Simulation summary

* hcp palladium, external pressure of 6 GPa: LDA cell volume per atom 13.9 Å³ per atom [experiment: Pd (Fm-3m) at ambient pressure: volume = 14.75 Å³/atom (diffraction)]
* Hf3 Se8 Ta2 Te2 (space group P3m1), external pressure of 0.5 GPa: r2SCAN+D3(BJ) cell volume per atom 24.4 Å³ per atom
* scandium(III) oxide (space group R-3c): rigid-ion Morse (force field) cell volume per atom 11.7 Å³ per atom [experiment: Sc2O3 (Ia-3): volume = 11.80 Å³/atom (diffraction)]
* Br1 Co1 Ni1 P1 (space group P3m1): PBE cell volume per atom 17.9 Å³ per atom
* bcc titanium: vdW-DF-cx cell volume per atom 16.8 Å³ per atom [experiment: volume = 17.68 Å³/atom (298 K, diffraction)]
* Ge2 O5 Sr1 (space group P-1): PBEsol cell volume per atom 12.0 Å³ per atom
* MgCdZnO3 (space group P3m1), +1.5% uniaxial strain along [1-100]: PBE+D3(BJ) cell volume per atom 11.0 Å³ per atom
* Ga2 Ni3 Sn2 (space group Cm): PBE cell volume per atom 16.5 Å³ per atom
* Co3 Ge2 Pt1 Si2 (space group Pm): LDA cell volume per atom 12.7 Å³ per atom
* As3 Ga5 P2 (space group Imm2), uniaxial strain ∥ [010]: -1%: GFN1-xTB (tight binding) cell volume per atom 23.2 Å³ per atom
* Li5 O5 Ta1 (space group C2/m): MACE-MPA-0 (machine-learned potential) cell volume per atom 10.1 Å³ per atom
* Ge1 Si1 (space group R3m): PBEsol cell volume per atom 21.3 Å³ per atom
* N6 Nb5 Zr1 (space group R32), external pressure of 6 GPa: PBE cell volume per atom 10.9 Å³ per atom
* Sn (space group Pm-3m): r²SCAN cell volume per atom 28.6 Å³ per atom [experiment: Sn (I41/amd): volume = 27.06 Å³/atom (298 K, diffraction)]
* α-copper indium selenide, (001) in-plane biaxial strain of +1%: PBEsol cell volume per atom 24.3 Å³ per atom [experiment: unstrained CuInSe2 (I-42d): volume = 24.26 Å³/atom (diffraction)]
* Mo3 Se8 W1 (space group Imm2), (010) in-plane biaxial strain of +3.6%: PBE+D3(BJ) cell volume per atom 20.9 Å³ per atom